Simulation summary

ThRh2 in P63/mmc, at 6 GPa; PBEsol (remark: without LO-TO splitting); ω_max(Γ) 168 cm⁻¹
V3Ta4C7 in R-3m, No. 166; PET-MAD-S 1.6 (machine-learned potential) (remark: without LO-TO splitting); ω_max(Γ) 664 cm⁻¹
GaInPAs in R3m, No. 160, biaxially strained by +1% in the (0001) plane; PET-OMat-S (machine-learned potential) (remark: without LO-TO splitting); ω_max(Γ) 323 cm⁻¹
orthorhombic magnesium silicon nitride; PBEsol (remark: without LO-TO splitting); ω_max(Γ) 946 cm⁻¹; vs expt.: highest zone-centre phonon 1026 cm⁻¹ (wurtzite-derived orthorhombic, powder, Raman)
NbZr2HfO8 in R-3m, No. 166; MACE-MPA-0 (machine-learned potential) (remark: without LO-TO splitting); ω_max(Γ) 591 cm⁻¹
Ru6LiP4 in P-6m2, No. 187; SevenNet-0 (machine-learned potential) (remark: doubtful: it relaxed to a cell whose proportions differ from the given one's by over 8%; without LO-TO splitting); ω_max(Γ) 340 cm⁻¹
beta-indium(II) selenide; r2SCAN+D3(BJ)-ATM (remark: without LO-TO splitting); ω_max(Γ) 228 cm⁻¹; vs expt.: highest zone-centre phonon 227 cm⁻¹ (micro-Raman at room temperature)
Mn3Cu3AsSb2 in P3m1, No. 156; SevenNet-0 (machine-learned potential) (remark: without LO-TO splitting); ω_max(Γ) 210 cm⁻¹
SbAsV2O8 in P1; PET-OMat-S (machine-learned potential) (remark: without LO-TO splitting); ω_max(Γ) 876 cm⁻¹
titanium(III) phosphide in P6_3/mmc, No. 194; PBEsol (remark: without LO-TO splitting); ω_max(Γ) 427 cm⁻¹
epsilon-FeSi in P213, at 4 GPa; PET-OMAD-S (machine-learned potential) (remark: without LO-TO splitting); ω_max(Γ) 480 cm⁻¹; vs expt.: FeSi (cubic B20, P213) at ambient pressure: highest zone-centre phonon 454 cm⁻¹ (single crystal, 4 K, far-infrared reflectivity)
As2Te2O in R3m, No. 160; PBE+D3(BJ) (remark: without LO-TO splitting); ω_max(Γ) 252 cm⁻¹